- Mo1 Se1 Te3 Ti1, 2D sheet: LDA density of states N(E) averaged over approximately E_F ± 0.4 eV 0.657 states/eV per atom
- ordered Na2Se0.5S2.5 (#8): GGA-PBEsol (remark: doubtful) hole effective mass (harmonic mean over directions) 1.159 m_0
- Mg3 S1 Te2 (#156), (11-20) surface plane, 4.4 Å film: r²SCAN electron affinity χ 2.81 eV
- BaHfN2 (barium hafnium nitride) (#160), (11-20) surface plane, 9.1 Å film: r²SCAN+rVV10 theoretical min. direct gap 0.656 eV; vs lab value: bulk BaHfN2 (P4/nmm): smallest direct gap = 2.18 eV (298 K, diffuse reflectance)
- ordered Mg0.5Cd0.5Se (#156): HSE06@PBE theoretical energy gap 2.14 eV
- ordered BiSbSe1.5Te1.5 (#12): r²SCAN+D3(BJ) theoretical energy gap 0.18 eV
- NbWS2Se2 (Cm), sheet, 2 layers: r²SCAN+D3(BJ)-ATM (remark: doubtful) electron work function 5.96 eV
- ordered GaTe0.25Se0.5S0.25 (#156), neutral antisite sulfur on the gallium sublattice (site 3 of 4), 32-atom cell: PBE+D3(BJ) (remark: doubtful: the moment doesn't fit the electron count, so bands are partly filled on this k-mesh) total magnetic moment per cell 0.894 μ_B, maximum site-projected spin moment 0.168 μ_B
- R-phase bismuth ferrite: WC (remark: not the ground state) magnetic moment 0.80 μ_B/atom; vs lab value: BiFeO3 (perovskite): saturation moment per atom = 0.01 μB (in a saturating field, 5 K, weak ferromagnetism of canted antiferromagnet, epitaxial film, SQUID magnetometry)
- copper indium diselenide (CuInSe2) (#31), (100) surface plane, 8.3 Å film: HSE valence band maximum below the vacuum level 5.60 eV; vs lab value: CuInSe2 (I-42d): ionisation energy = 5.65 eV (single crystal, (011) face, photoelectron spectroscopy)
- ordered Zr0.5Ti0.5N (#187), neutral vacancy on the titanium sublattice, 36-atom cell, from the pure elements: GGA-PBE (remark: doubtful: it includes the strain energy of another functional's geometry) formation energy E_f 4.69 eV
- Y2ScInN4 (R3m): GGA-PBEsol (remark: doubtful) hole effective mass (harmonic mean over directions) 0.420 m_0